{"formula": "NaAgCdSe₂", "sg": "P3m1", "xc": "r²SCAN+rVV10", "mean atomic volume [A^3/atom]": 24}
{"formula": "Ti₃SiC", "sg": "Cmcm", "xc": "r2SCAN meta-GGA", "mean atomic volume [A^3/atom]": 14}
{"formula": "RhB", "sg": "P6₃/mmc", "xc": "r2SCAN meta-GGA", "mean atomic volume [A^3/atom]": 10}
{"formula": "C₂₂H₂₈N₂O₂S₂", "sg": "C2", "xc": "r²SCAN+rVV10", "mean atomic volume [A^3/atom]": 9}
{"formula": "C12H8O4N2", "sg": "P-1", "measured": "volume 9.78 Å³/atom (298 K, diffraction)", "xc": "r²SCAN+rVV10", "mean atomic volume [A^3/atom]": 9}
{"formula": "Ba₆Rh₂Pt", "sg": "P3̄1m", "xc": "r2SCAN meta-GGA", "mean atomic volume [A^3/atom]": 41}
{"formula": "K2SrP2O7", "sg": "P21/c", "measured": "volume 15.45 Å³/atom (diffraction)", "xc": "r2SCAN meta-GGA", "mean atomic volume [A^3/atom]": 15}
{"formula": "Y₂Pd₄InSi₃", "sg": "P4̄m2", "xc": "r2SCAN meta-GGA", "mean atomic volume [A^3/atom]": 18}
{"formula": "Ba₃In₂SnBi₆", "sg": "P3̄m1", "xc": "r²SCAN+rVV10", "mean atomic volume [A^3/atom]": 37}
{"formula": "CoTcO5", "sg": "C2/c", "xc": "r²SCAN+U", "mean atomic volume [A^3/atom]": 15}
{"formula": "CrRh4ZnGa2", "sg": "P4/mmm", "xc": "r2SCAN meta-GGA", "mean atomic volume [A^3/atom]": 13}
{"formula": "C₁₃H₁₇NO₄", "sg": "P1̄", "xc": "r²SCAN+rVV10", "mean atomic volume [A^3/atom]": 9}
{"formula": "Cs2PbF8", "sg": "C2/m", "xc": "r2SCAN meta-GGA", "mean atomic volume [A^3/atom]": 28}
{"formula": "Cs₂RbH₃", "sg": "I4/mmm", "xc": "r²SCAN+rVV10", "mean atomic volume [A^3/atom]": 30}
{"formula": "Li₃Ca₂YbPb₃", "sg": "P6̄m2", "xc": "r2SCAN meta-GGA", "mean atomic volume [A^3/atom]": 25}
{"formula": "Y₃Se₂S", "sg": "Immm", "xc": "r2SCAN meta-GGA", "mean atomic volume [A^3/atom]": 23}